Computed values

TASK run on L12 FePd3 [Pm-3m, cubic] finished: net magnetization = 1.1 μB/atom; vs experimental value: saturation moment per atom 1.1 μB (magnetic induction)
DFT-LDA run on CuNbNi2 [P4/mmm, tetragonal], constrained to the NbIr2Cu lattice finished: net magnetization = 0.2 μB/atom
PBEsol+SOC run on CoCuPd [Imm2, orthorhombic] finished: net magnetization = 0.7 μB/atom
HSE run on Ir3Mn [P2/m, monoclinic] finished: net magnetization = 0.0 μB/atom
WC run on L12 Fe3Pt [Pm-3m] finished: net magnetization = 2.1 μB/atom; vs experimental value: saturation moment per atom 2.24 μB (Cu3Au type, 0 K, ordered state)
HSE run on CoMnRuSn [Pmmm, orthorhombic] finished: net magnetization = 1.3 μB/atom
HSE run on CaFe2Si2 [I4/mmm], +2% uniaxial strain along [100] finished: net magnetization = 1.1 μB/atom
PBEsol+SOC run on L10 IrMn [P4/mmm, tetragonal], uniaxial strain ε = +2.25% along [001] finished: net magnetization = 0.0 μB/atom
r²SCAN run on CrAlSe3 [Cmc21] finished: net magnetization = 0.6 μB/atom
r²SCAN run on Cr2Se3 [R-3c, rhombohedral] finished: net magnetization = 1.2 μB/atom
OFR2 run on AlCo3Hf2 [Cmmm, orthorhombic] finished: net magnetization = 0.3 μB/atom
WC run on Fe2CuAl3 [P4/mmm], +0.75% uniaxial strain along [110] finished: net magnetization = 0.0 μB/atom
LAK run on C5CrSi3Ti [P3m1, trigonal] finished: net magnetization = 0.2 μB/atom
DFT-LDA run on TiCrNiAl [F-43m], +2.4% uniaxial strain along [001], other dimensions held finished: net magnetization = 0.7 μB/atom
GGA-PBEsol run on CuGe3NiO8 [Cm, monoclinic], -2.25% isotropic strain within the (100) plane (remark: doubtful: two programs disagree under PBEsol) finished: net magnetization = 0.2 μB/atom
r²SCANh run on CoO6Pt3 [Cmmm, orthorhombic], at a pressure of 8 GPa (remark: not the ground state) finished: net magnetization = 0.3 μB/atom
HISS run on Co2PdPt5 [I4/mmm, tetragonal], uniaxial strain ε = +2.4% along [001] finished: net magnetization = 0.9 μB/atom
BLYP run on C6CrMoSi4 [P3m1, trigonal] finished: net magnetization = 0.2 μB/atom
HSE run on Ca2MnO6Zr [Fm-3m, cubic], constrained to the Sr2ZrMnO6 lattice finished: net magnetization = 0.3 μB/atom
GGA-PBEsol run on CoMn9Pt2 [P-3m1, trigonal] (remark: not the ground state) finished: net magnetization = 0.3 μB/atom
GAM run on NaPrSe2 [R-3m, rhombohedral] finished: net magnetization = 0.5 μB/atom
PBEsol+SOC run on Fr2I5MoO [I4mm, tetragonal] (remark: not the ground state) finished: net magnetization = 0.1 μB/atom
HISS run on GaO6V3 [R3, rhombohedral], constrained to the ScV3O6 lattice finished: net magnetization = 0.6 μB/atom
PBEsol+U+SOC run on RbFeO6Cl [P312] finished: net magnetization = 0.2 μB/atom
MS-B86bl run on Mn3ZnC [Pm-3m], +1.2% biaxial strain in the (110) plane finished: net magnetization = 1.9 μB/atom; vs experimental value: unstrained Mn3ZnC (perovskite, Pm-3m): saturation moment per atom 0.948 μB (printed per Mn atom)
PBEsol+SOC run on MgNiPtZn [F-43m, cubic], constrained to the MgIrPtZn lattice finished: net magnetization = 0.0 μB/atom
PBEsol+SOC run on AgCl6Fr2Mo [Fm-3m, cubic], constrained to the Fr2MoAgBr6 lattice finished: net magnetization = 0.3 μB/atom
optB86b-vdW run on B20 MnSi [P213], +0.75% biaxial strain in the (001) plane finished: net magnetization = 0.5 μB/atom; vs experimental value: unstrained MnSi (cubic B20, P213): saturation moment per atom 0.2 μB (single crystal, SQUID magnetometry)
MS-B86bl run on FeMn2Zn [F-43m, cubic] finished: net magnetization = 2.5 μB/atom
r²SCAN run on LaMnO6Sb [P312, trigonal], -2% isotropic strain within the (10-10) plane finished: net magnetization = 0.3 μB/atom
PBEsol+U+SOC run on Ba2FeTaO6 [Fm-3m] (remark: not the ground state) finished: net magnetization = 0.5 μB/atom
HSE06+D3(BJ) run on MoSSe3V [P3m1, trigonal], constrained to the TaMoSSe3 lattice finished: net magnetization = 0.2 μB/atom